Simulation summary

barium zincate [No. 152] (uniaxial strain ε = -3.6% along [0001]) was studied in PBEsol+D3(BJ), where its mean clamped-ion dielectric constant equals 4.243, its long-wavelength index of refraction (isotropic average) equals 2.060 and its optical anisotropy Δn (n_e − n_o) equals 0.006. KTaO3 [Pm-3m] (+2.4% shear strain between [001] and [110]) was studied in PBEsol, where its mean clamped-ion dielectric constant equals 5.461 and its long-wavelength index of refraction (isotropic average) equals 2.337. Experimentally, unstrained KTaO3 (Pm-3m) has an electronic permittivity of 4.3 (single crystal, infrared reflectivity). Experimentally, unstrained KTaO3 (cubic perovskite, Pm-3m) has a refractive index of 2.24 (single crystal, paraelectric phase). K1 S1 Se1 Tl1 [No. 46] (uniaxial strain ε = +2.25% along [010]) was studied in PBEsol (remark: doubtful), where its mean clamped-ion dielectric constant equals 6.854 and its long-wavelength index of refraction (isotropic average) equals 2.618. Cs1 F3 Li1 Na1 [No. 107] was studied in r2SCAN, where its mean clamped-ion dielectric constant equals 2.168, its long-wavelength index of refraction (isotropic average) equals 1.472 and its optical anisotropy Δn (n_e − n_o) equals 0.000. Within LDA, scandium vanadate [No. 63] is found to have a mean clamped-ion dielectric constant of 4.535 and a long-wavelength index of refraction (isotropic average) of 2.130. Within r²SCAN+D3(BJ), ordered Mg₀.₅Cd₀.₅S [No. 1] is found to have a mean clamped-ion dielectric constant of 4.764 and a long-wavelength index of refraction (isotropic average) of 2.183. Within PBEsol, Ag1 Br4 Fr2 I2 Lu1 [No. 139] is found to have a mean clamped-ion dielectric constant of 4.156, a long-wavelength index of refraction (isotropic average) of 2.039 and an optical anisotropy Δn (n_e − n_o) of 0.102. Within PBEsol, CsInI2 [C2/c] is found to have a mean clamped-ion dielectric constant of 4.269 and a long-wavelength index of refraction (isotropic average) of 2.066.